DFT results

r2SCAN meta-GGA predicts that barium nickel oxide (Ba3NiO4) (R-3c) has a total magnetic moment per atom of 0.2 μ_B/atom.
HSE06 hybrid DFT predicts that the Rh-In compound RhIn2 (Cmc21) has a wavenumber of the lowest-lying optical phonon at the Brillouin zone centre (negative if imaginary) of 32.30 cm⁻¹.
revTPSS gives zirconium tantalum nitride (Zr2TaN3) (Immm) (same cell size and shape as Zr2VN3) a calculated bandgap of 0.0 eV.
WC predicts that gahnite (zinc aluminate) has an average volume per atom of 10 Å³ per atom. In experiments on it, the volume is 9.44 Å³/atom (diffraction).
DFT (PBEsol) gives Mg4Au4Al3Ga (P-43m) a wavenumber of the lowest-lying optical phonon at the Brillouin zone centre (negative if imaginary) of 71.18 cm⁻¹.
PET-OMat-S (machine-learned potential) gives GaAl3As2PSb (Pm) an average volume per atom of 25 Å³ per atom.
HISS+SOC gives MoCu2Ag (P4/mmm) (on the lattice of MoPt2Ag) a calculated bandgap of 0.0 eV.
DFT (PBEsol) predicts that ScGe2NbO8 (I-4) has an elastic tensor component C33 of 296.2 GPa, an elastic tensor component C44 of 56.44 GPa, a Poisson's ratio from the Hill-averaged bulk and shear moduli of 0.341, a longitudinal wave velocity of the polycrystalline aggregate of 7.456 km/s, a polycrystalline transverse sound velocity of 3.660 km/s and a Debye characteristic temperature from elastic data of 568.8 K.
HSE06 hybrid DFT predicts that TlPbTeI (R3m) has a calculated bandgap of 1.5 eV.
HSE03 predicts that the Ag-Mg-Bi compound AgMgBi (F-43m) (P = 3 GPa) has a wavenumber of the lowest-lying optical phonon at the Brillouin zone centre (negative if imaginary) of 127.1 cm⁻¹.
PET-OMat-S+D3(BJ) (machine-learned potential) predicts that TeSe3O8 (Ama2) (uniaxial strain ∥ [010]: -3%) has a wavenumber of the lowest-lying optical phonon at the Brillouin zone centre (negative if imaginary) of -48.87 cm⁻¹.
DFT (PBEsol) gives Al4AsN3 (P3m1) a mass per unit volume of 3.554 g/cc, an average nearest-neighbor distance of 1.961 angstrom, a cell parameter a of 3.053 angstrom, a c lattice constant of 13.02 angstrom and an average distance from the N site to its 4 nearest neighbors of 1.880 angstrom.
DFT (PBEsol) gives rubidium strontium thallium chloride (RbSrTlCl6) (P312) a CBM effective mass of 0.96 m₀.
r2SCAN meta-GGA gives cesium gallium selenide (CsGaSe2) (C2/c) (P = 2 GPa) a longest Ga–neighbour distance in the first coordination sphere of 2.408 angstrom and a (V − V0)/V0 of -10.86 %.
DFT (PBEsol) predicts that In2Ga2Sb3As (P3m1) has a DOS near EF (about ±0.2 eV) of 0.082 states/eV per atom, a Voigt–Reuss–Hill shear modulus of 23.71 GPa, a VRH Young's modulus of 61.06 GPa, an elastic tensor component C11 of 78.68 GPa, an elastic tensor component C12 of 34.59 GPa and an elastic tensor component C13 of 25.66 GPa.
SevenNet-0 (machine-learned potential) predicts that TlNbO3 (thallium niobate) (P4mm) has an enthalpy of formation of -2.1 eV atom⁻¹.